DFT results

DFT (LDA) run on intermetallic Er₂CuAl₃ (space group R3̄m), +1.6% uniaxial strain along [0001] finished: a-axis lattice constant = 5.404 Å, lattice constant c = 12.88 Å, ρ_calc = 7.325 g/cm3, average distance from each atom to its closest neighbor = 2.811 Å, minimum first-shell coordination distance d_min of Cu = 2.654 Å, distance from Cu to its farthest first-shell neighbor = 2.654 Å
PBE+D3(BJ) run on SnGe₄SiN₈ (space group Pm), -1.6% uniaxial strain along [100] finished: computed band gap = 2.00 eV
r2SCAN+rVV10 run on Hf₃SnS₈ (hafnium tin sulfide) (space group P3̄m1) finished: electron effective mass m* = 0.54 m₀
DFT-PBEsol run on InS, sheet finished: valence band maximum below the vacuum level = 6.42 eV
PET-OMat-S (machine-learned potential) run on yttrium orthoferrite (space group Pm3̄m) finished: bulk elastic modulus = 92 GPa
PBE+U run on K₂MnSi₃O₉ (space group R3) finished: a-axis lattice constant = 9.968 Å, lattice constant c = 15.02 Å
PBEsol+D3 run on indium oxide (space group Pnma) (remark: doubtful: it includes the strain energy of another functional's geometry) finished: formation energy from the elements = -1.51 eV atom⁻¹ [experiment: In2O3 (Ia-3): formation enthalpy -221.3 kcal/mol (298 K)]
PBE+D3(BJ) run on NbPBr (space group P6̄m2), -0.75% biaxial strain in the (0001) plane finished: strain along the (0001) plane normal = 0.415 %
HSE06@PBE run on GeSi₃ (space group Pmn2₁) finished: computed band gap = 1.10 eV
BLYP run on TiV₂NbSe₈ (titanium vanadium niobium selenide) (space group Cmm2) (remark: doubtful: it includes the strain energy of another functional's geometry) finished: formation energy from the elements = -0.67 eV atom⁻¹
DFT-PBEsol run on infinite-layer CaCoO₂ (space group P4/mmm) finished: electronic DOS in a window of about ±0.2 eV centered on the Fermi energy = 0.746 states/eV per atom, Fermi velocity averaged over the Fermi surface = 2.780 10⁵ m/s, degree of spin polarisation around EF = -73.04 %, highest spin magnetic moment among all atomic sites = 1.525 μB
DFT-PBEsol run on NaCuSnN₂ (sodium copper tin nitride) (space group P4̄m2) finished: ρ_calc = 5.010 g/cm3, average distance from each atom to its closest neighbor = 2.240 Å, a-axis lattice constant = 3.689 Å, lattice constant c = 5.683 Å, avg. NN distance at the Sn site (4 neighbors) = 2.174 Å
DFT-r2SCAN run on Th₂BiN₂ (thorium bismuth nitride) (space group I4/mmm), at 2 GPa finished: frequency of the lowest Γ-point optical mode (negative values denote imaginary frequencies) = 57.51 cm⁻¹
DFT-PBEsol run on KNdTe₂ (potassium neodymium telluride) (space group R3̄m) finished: electronic DOS in a window of about ±0.2 eV centered on the Fermi energy = 1.665 states/eV per atom, Fermi velocity averaged over the Fermi surface = 0.542 10⁵ m/s, degree of spin polarisation around EF = 99.71 %, highest spin magnetic moment among all atomic sites = 2.984 μB
DFT-PBE run on CuGeO₂ (space group Cmc2₁), -3% biaxial strain in the (001) plane finished: electronic DOS in a window of about ±0.2 eV centered on the Fermi energy = 0.333 states/eV per atom, E_strained − E_unstrained = 17.01 meV per atom, mean in-plane stress (negative in compression) = -7.556 GPa
rSCAN run on niobium arsenide (space group P6̄m2) finished: computed band gap = 0.00 eV [experiment: NbAs (I41md): band gap 0 eV (a metal, no gap)]
MACE-MPA-0 (machine-learned potential) run on GeSi₄C₅ (space group P3m1) (remark: without LO-TO splitting) finished: highest optical phonon frequency at Γ = 845 cm⁻¹
DFT-PBEsol run on WNiSi (space group Amm2), +4.5% shear strain between [010] and [100] finished: electronic DOS in a window of about ±0.4 eV centered on the Fermi energy = 0.616 states/eV per atom
PBE0 run on manganese dioxide (space group P4₂nm), +0.5% uniaxial strain along [110] finished: computed band gap = 3.01 eV [experiment: unstrained MnO2 (P42/mnm): band gap 0.26 eV (powder)]
DFT-r2SCAN run on tantalum disulfide, ultrathin sheet finished: vacuum work function = 6.06 eV
DFT-PBEsol run on AgZn₂GaS₄ (silver zinc gallium sulfide) (space group Pmn2₁) finished: computed lowest direct bandgap = 1.585 eV
DFT (LDA) run on AgSb3 (space group Pm-3m), on the lattice of AgBi3 (remark: doubtful) finished: Fermi velocity averaged over the Fermi surface = 5.567 10⁵ m/s
DFT (LDA) run on ZrTi₃O₈ (zirconium titanium oxide) (space group C2/m), -2% biaxial strain in the (001) plane finished: cell volume per atom = 10.5 Å³/atom
DFT-PBEsol run on TaVSe₅ (tantalum vanadium selenide) (space group I4mm) finished: cell volume per atom = 36.1 Å³/atom
EAM (force field) run on intermetallic MgAg (space group P3m1) finished: cell volume per atom = 19.6 Å³/atom [experiment: MgAg (Pm-3m): volume 18.00 Å³/atom (diffraction)]
PET-OMat-S (machine-learned potential) run on Gd₂GeSi (space group Amm2), +1.6% biaxial strain in the (001) plane finished: cell volume per atom = 23.8 Å³/atom
DFT-r2SCAN run on HfZr₂TiSi₄ (hafnium zirconium titanium silicide) (space group Pmm2), at 6 GPa finished: cell volume per atom = 16.4 Å³/atom
DFT-PBEsol run on V₂PbGe (vanadium lead germanide) (space group Pmmm) finished: formation energy from the elements = 0.35 eV atom⁻¹
PET-OMat-S (machine-learned potential) run on RhGe (space group Pm-3m) finished: single-crystal elastic constant C11 = 128.7 GPa, single-crystal elastic constant C12 = 173.9 GPa, single-crystal elastic constant C44 = 21.44 GPa
MACE-MPA-0 (machine-learned potential) run on SrCaPt₃O₈ (strontium calcium platinum oxide) (space group R3m) finished: cell volume per atom = 14.1 Å³/atom
non-SCC DFTB (tight binding) run on orthorhombic tridymite (silica) (space group C222₁), +1.5% uniaxial strain along [010] finished: cell volume per atom = 14.0 Å³/atom [experiment: unstrained SiO2 (C2221): volume 15.08 Å³/atom (diffraction)]
DFT-PBE run on wurtzite mercury telluride finished: ρ_calc = 7.349 g/cm3, average distance from each atom to its closest neighbor = 2.886 Å, a-axis lattice constant = 4.707 Å, lattice constant c = 7.728 Å, avg. NN distance at the Hg site (4 neighbors) = 2.888 Å [experiment: HgTe (zincblende, F-43m): density 8.2 g/cm³]